W2CSi [Pmm2]
functional: HSE06
calculated band gap: 0.00 eV

Kr [P6_3/mmc]
functional: TPSS
calculated band gap: 7.81 eV
observed: Kr (solid, Fm-3m): band gap 11.61 eV

Fe6Mo2CrSi3 [Immm]
functional: HSE06
calculated band gap: 0.00 eV

Na2GeMoN4 [I-4], uniaxial strain ε = +1.6% along [001]
functional: r²SCAN+D3(BJ)-ATM
calculated band gap: 2.04 eV

RuLaGeSi2 [Fmm2]
functional: HSE06
calculated band gap: 0.00 eV

Ag2PbS2 [P-3m1]
functional: M08-SO
calculated band gap: 2.93 eV

Rh3Ag2Sb [P-3m1], -2.4% biaxial strain in the (0001) plane
functional: HSE06
calculated band gap: 0.00 eV

Sb2O5 [Fdd2]
functional: HSE06
calculated band gap: 2.74 eV
observed: Sb2O5 (phase not stated): band gap 3.0 eV (anodic passive film on the metal)

SnZnO3 [Amm2]
functional: r2SCAN
calculated band gap: 0.93 eV
observed: SnZnO3 (phase not stated): band gap 3.5 eV (1e+20 carriers per cm³)

N [P4_2/mnm]
functional: TASK
calculated band gap: 8.22 eV
observed: N2 (Pa-3): optical gap 8.5 eV (film, 6 K, VUV absorption)

BiHgNaF6 [P3]
functional: evGW@r²SCAN
calculated band gap: 6.50 eV

ZrCa6Se8 [Fm-3m], (111) plane strained biaxially by +2.4%
functional: r2SCAN
calculated band gap: 1.95 eV

Li4OI2 [I4/mmm]
functional: AM05
calculated band gap: 4.29 eV

LiPN2 [I-42d]
functional: GW (G0W0@PBE)
calculated band gap: 5.33 eV

GaCuLu [P6_3/mmc]
functional: vdW-DF-cx
calculated band gap: 0.00 eV

Zn4OS3 [Pmn21]
functional: DD-RSH-CAM
calculated band gap: 3.66 eV

monoclinic NbAlO4 [C2/m]
functional: HSE06
calculated band gap: 5.13 eV

PdNiTi4 [P4/mmm]
functional: PBEsol+SOC
calculated band gap: 0.00 eV

IrLaSb [P6_3/mmc], same cell size and shape as LaNiSb
functional: optB88-vdW
calculated band gap: 0.00 eV

MgTiCu4 [F-43m], on the lattice of MgHfCu4
functional: HSE06
calculated band gap: 0.00 eV

ordered Mg0.4Cd0.6Se [I-4m2]
functional: HSE12
calculated band gap: 2.56 eV

LaCa4B3O10 [Cm]
functional: r²SCAN+D3(BJ)-ATM+SOC
calculated band gap: 4.95 eV

SnMg6O8 [Fm-3m]
functional: HSE06
calculated band gap: 5.57 eV

LaScAl2 [P4/mmm]
functional: HSE06
calculated band gap: 0.00 eV